Computed values

| crystal | space group | method | volume per atom [Å³ per atom] | measured |
|---|---|---|---|---|
| tetragonal intermetallic NaPb | P4/mmm, no. 123 | PBEsol | 27.4 | NaPb (I41/acd): volume 31.04 Å³/atom (diffraction) |